{"compound": "CuCrTe4", "space_group": "P2/m, monoclinic", "system": "(100) in-plane biaxial strain of +3%", "method": "MACE-MPA-0 (machine-learned potential)", "energy relative to the unstrained cell [meV/atom]": 9.007, "mean in-plane stress, positive in tension [GPa]": 1.745}
{"compound": "GaBP2", "space_group": "R3m, rhombohedral", "system": "(10-10) in-plane biaxial strain of +1.5%", "method": "PBEsol on HSE06 bands+SOC", "remark": "doubtful", "hole mobility at 300 K (normal to the strained plane) [cm²/(V s)]": 1198}
{"compound": "Ge2S2SeTe", "space_group": "P3m1, trigonal", "system": "keeping the Sn2S2SeTe lattice", "method": "rVV10", "remark": "without LO-TO splitting", "highest zone-center phonon [cm-1]": 267}
{"compound": "TiSb2 (titanium diantimonide)", "space_group": "I4/mmm, tetragonal", "method": "PBEsol", "volume [Å³/atom]": 20.7, "experimental value": "TiSb2 (I4/mcm): volume 21.51 Å³/atom (293 K, diffraction)"}
{"compound": "Ta2AgLiSe6", "space_group": "R3, rhombohedral", "method": "PBEsol", "elastic constant C13 [GPa]": 46.07, "elastic constant C33 [GPa]": 93.52, "elastic constant C44 [GPa]": 15.46, "Poisson's ratio (Hill average)": 0.363, "longitudinal speed of sound in a polycrystal [km/s]": 3.441, "transverse speed of sound in a polycrystal [km/s]": 1.595}
{"compound": "CoPS", "space_group": "P213", "method": "r2SCAN", "formation energy [eV/atom]": -0.62}
{"compound": "NaLaVO4", "space_group": "P4/nmm", "method": "PBEsol", "remark": "not the ground state", "elastic constant C13 [GPa]": 96.53, "elastic constant C33 [GPa]": 150.2, "elastic constant C44 [GPa]": 48.98, "largest spin moment on one atom [μB]": 0.524, "Poisson's ratio (Hill average)": 0.323, "longitudinal speed of sound in a polycrystal [km/s]": 6.002}
{"compound": "Mg2GeO4", "space_group": "Fd-3m", "system": "+1.5% uniaxial strain along [001]", "method": "r2SCAN", "energy relative to the unstrained cell [meV/atom]": 1.578, "uniaxial stress, positive in tension [GPa]": 3.366}